Computed values

r2SCAN+D3(BJ) gives an isolated sheet of ordered In$_{0.5}$Ga$_{0.5}$Se (R3m) (number of layers: 4) a calculated band gap of 0.9 eV. r2SCAN+D3(BJ)+SOC predicts that an isolated sheet of ZrTe$_{2}$ (P-3m1) (number of layers: 3) has a calculated band gap of 0.0 eV. optB88-vdW predicts that the Al$_{2}$CO (11-20) surface (P-6m2) (8.6 Å thick layer) has a calculated band gap of 2.2 eV. HSE06@PBE predicts that Al3InP4 (P-43m) has a calculated band gap of 2.4 eV. HSE predicts that monoclinic Cu$_{2}$GeS$_{3}$ has a calculated band gap of 1.1 eV. In experiments on it, the band gap is 1.59 eV (exciton photoluminescence). GGA-PBE gives a film with its surfaces parallel to the (001) planes of CoAl$_{6}$ (approximately 13 Å thick, with Cu on the outermost Al sites) a calculated band gap of 0.0 eV. PBE0@PBE predicts that zinc blende AlN has a calculated band gap of 5.2 eV. Experiment gives AlN (F-43m) a band gap of 5.34 eV (zincblende). GGA-PBEsol predicts that the InGa$_{2}$Sb$_{3}$ (010) surface (Cm) (13.5 Å thick layer) has a calculated band gap of 0.6 eV.